Simulation summary

HSE12 gives As<sub>3</sub>N<sub>5</sub> (C2/c, No. 15) (at 10 GPa) (remark: doubtful: the cell's symmetry or starting geometry may have kept it from a lower structure) a calculated band gap of 3.3 eV.
PBEsol gives CuNi2In2 (P-3m1) (on the lattice of CuAu2In2) a calculated band gap of 0.0 eV.
TM predicts that V2InO6 (C2/m) (+2.25% biaxial strain in the (001) plane) has a calculated band gap of 0.0 eV.
HSE06 predicts that LaBi (Pm-3m) has a calculated band gap of 0.0 eV. In experiments on LaBi (NaCl type, Fm-3m), the band gap is 0 eV (a metal, no gap).
LDA predicts that La<sub>3</sub>Ni<sub>2</sub> (I4/mmm, No. 139) has a calculated band gap of 0.0 eV.
PBEsol predicts that copper germanium selenide (Cu<sub>2</sub>GeSe<sub>3</sub>) (Cc, No. 9) has a calculated band gap of 0.0 eV. Measurements on it find a band gap of 0.81 eV (300 K, optical absorption edge).
PBEsol+DMFT gives Co<sub>6</sub>CuAg (Pmm2, No. 25) a calculated band gap of 0.0 eV.
PBEsol gives GeSi<sub>7</sub> (R-3m, No. 166) a calculated band gap of 0.0 eV.
HSE06 predicts that W<sub>3</sub>Hf<sub>2</sub>Ta<sub>3</sub>C<sub>8</sub> (P2/m, No. 10) (on the lattice of Cr3Hf2Ta3C8) has a calculated band gap of 0.0 eV.
HSEsol predicts that Ca<sub>2</sub>TiSe<sub>4</sub> (Cmmm, No. 65) has a calculated band gap of 1.1 eV.
PBE0-1/3 gives Ag<sub>5</sub>S<sub>2</sub>Cl (C2/m, No. 12) a calculated band gap of 3.1 eV.
LDA predicts that VH<sub>4</sub> (Cccm, No. 66) has a calculated band gap of 0.0 eV.
HSE06 predicts that V<sub>3</sub>MoCo<sub>3</sub>Al (P-6m2, No. 187) has a calculated band gap of 0.0 eV.
r2SCAN gives NaO2I (C2/c) a calculated band gap of 1.1 eV.
HSE06 predicts that scandium bismuthide (ScBi) (R-3m, No. 166) (on the lattice of AmBi) has a calculated band gap of 0.0 eV.
r2SCAN0+SOC predicts that La<sub>2</sub>Mo<sub>4</sub>O<sub>15</sub> (P2<sub>1</sub>/c, No. 14) (+1% biaxial strain in the (001) plane, other dimensions held) has a calculated band gap of 5.7 eV.
mBEEF predicts that Mo<sub>3</sub>VS<sub>2</sub>Se<sub>6</sub> (Pm, No. 6) (+2.4% biaxial strain in the (001) plane) has a calculated band gap of 0.0 eV.
WC predicts that silicon pyrophosphate (SiP<sub>2</sub>O<sub>7</sub>) (P6<sub>3</sub>/m, No. 176) (+1% biaxial strain in the (0001) plane) has a calculated band gap of 6.0 eV.
SCAN gives PtNi<sub>3</sub>Si<sub>2</sub> (P-6m2, No. 187) a calculated band gap of 0.0 eV.
HSE12 predicts that Li3SeH (Pm-3m) has a calculated band gap of 4.8 eV.
HSE06 gives Hf<sub>2</sub>PdP (Cmcm, No. 63) a calculated band gap of 0.0 eV.
HSE06 predicts that Be<sub>2</sub>HgZn<sub>2</sub>Se<sub>5</sub> (R3m, No. 160) (-1.5% uniaxial strain along [11-20]) has a calculated band gap of 1.5 eV.
SCAN predicts that YbFCl (P4/nmm, No. 129) (at 12 GPa) (remark: 4f levels left out) has a calculated band gap of 6.0 eV.
PBEsol predicts that InMoN<sub>2</sub> (R-3m, No. 166) has a calculated band gap of 0.0 eV.